compound  symmetry  system  theory  result  experimental value
Zr3AlC2 MAX phase  -  Ta atom occupying a Zr lattice site (3-fold site), 1/24 substitution  r2SCAN  unit cell dimension a 3.329 Å; c lattice constant 19.82 Å; avg. dopant–NN distance (3 neighbors) 2.148 Å; relative change in volume per atom -0.926 %  -
Hf2Ir2Co2InAl  P-4m2  -  r2SCAN  unit cell dimension a 4.438 Å; c lattice constant 6.315 Å  -
wurtzite MgTe  -  -  HSE06  unit cell dimension a 4.577 Å; c lattice constant 7.444 Å  a = 4.54, c = 7.395 Å
MgHg5SeTe5  Cm  Tl atom occupying a Hg lattice site (site 4 of 5), Tl doping level: 10%  r2SCAN  unit cell dimension a 19.99 Å; unit-cell parameter b 4.624 Å; c lattice constant 9.254 Å; avg. dopant–NN distance (4 neighbors) 2.991 Å; relative change in volume per atom 1.868 %  -
AgCuIn2Bi2  F222  -  r2SCAN  unit cell dimension a 5.623 Å; unit-cell parameter b 9.856 Å; c lattice constant 10.23 Å  -
Ti4ZnGe7  I-4m2  Si substituting for Ge (site 3 of 5), 7.14% Si  r2SCAN  unit cell dimension a 3.648 Å; c lattice constant 28.44 Å; avg. dopant–NN distance (8 neighbors) 2.650 Å; relative change in volume per atom -0.707 %  -
BaTa4O6  P4/mmm  -  r2SCAN  unit cell dimension a 4.183 Å; c lattice constant 8.180 Å  -
half-Heusler ZrCoBi  -  -  r2SCAN  unit cell dimension a 6.184 Å; density ρ 10.09 g/cm³; average distance from each atom to its closest neighbor 2.678 Å; average distance d_avg from Co to the 8 nearest atoms 2.678 Å  a = 6.174 Å (polycrystal, X-ray diffraction)